HgZnSSe (No. 156) was studied in PBEsol, where its volume equals 23.8 Å³/atom.

A (100) slab of Cd2ZnS3 (No. 119) (film thickness 8.1 Å) was studied in HSEsol, where its theoretical smallest direct gap equals 2.720 eV.

Within PET-OMat-S (machine-learned potential), SrEuSi3Ge (No. 44) is found to have a volume of 22.7 Å³/atom.

Within PBE+D3(BJ), a two-dimensional (2D) nanosheet of rhombohedral MoS2 (thickness of 2 layers) (remark: doubtful) is found to have an ionization energy of 5.33 eV. In experiments on MoS2 (2H monolayer, P63/mmc), the ionisation energy is 6.02 eV (monolayer, UPS).

α-GeSe was studied in rev-vdW-DF2, where its volume equals 23.6 Å³/atom. Experiment gives it a volume of 22.91 Å³/atom (diffraction).

Within HSE06, GeBi2Te4 (No. 160) (remark: doubtful: the step to a band edge, which was taken from another method's bands, may not hold here) is found to have a theoretical smallest direct gap of 0.429 eV. Experimentally, GeBi2Te4 (alloy, R-3m) has a band gap of 0.18 eV (10 K, photon-energy-dependent ARPES).

Within r2SCAN, a (11-20) slab of Ca2N (No. 166) (film thickness 5.3 Å) is found to have a mean distance to the nearest neighbour of 2.247 Å, a distance between the film's outermost nuclei of 3.498 Å and a shortest distance between two atoms of 2.192 Å.

A neutral S vacancy (site 1 of 3) in HfZrS3Te (P3m1) (24-atom cell) was studied in PBE+D3(BJ), where its density of states within about 0.4 eV of the Fermi level equals 0.412 states/eV per atom.

Ge5Si3 (P3m1) was studied in HSE06, where its theoretical widest gap near the Fermi level equals 0.898 eV and its theoretical gap between filled and empty levels equals 0.898 eV.

GeGaSbTe4 (No. 160) was studied in rVV10, where its lattice constant a equals 4.186 Å, its lattice constant c equals 41.65 Å, its density equals 6.104 g/cm³, its mean distance to the nearest neighbour equals 2.924 Å and its mean spacing of the layers equals 13.88 Å.

The neutral oxygen interstitial (O_i) in CuGaS2 (No. 166) (28 atoms per supercell) was studied in r2SCAN, where its density of states within about 0.4 eV of the Fermi level equals 0.142 states/eV per atom.

Sb substituting for Si (site 2 of 2) in α-Si3N4 (P31c) (1 in 12) was studied in PBE+D3, where its theoretical widest gap near the Fermi level equals 1.481 eV and its theoretical gap between filled and empty levels equals 0.307 eV. Experiment gives undoped Si3N4 (P31c) an optical gap of 5.6 eV (powder, diffuse reflectance edge).

Heusler TiAlCo2 (Fm-3m) was studied in RPBE (remark: doubtful), where its volume equals 12.7 Å³/atom.

Within rev-vdW-DF2, a two-dimensional (2D) nanosheet of SnPt2S2Se4 (No. 5) (1-layer) (remark: doubtful) is found to have a mean electron effective mass of 0.77 m_e.

Within r2SCAN, HfWO4 (Cmmm) is found to have a density of states within about 0.2 eV of the Fermi level of 0.692 states/eV per atom.

A (110) slab of B2 ScRu (No. 221) (film thickness 9.1 Å) was studied in r2SCAN, where its density of states within about 0.2 eV of the Fermi level equals 0.872 states/eV per atom.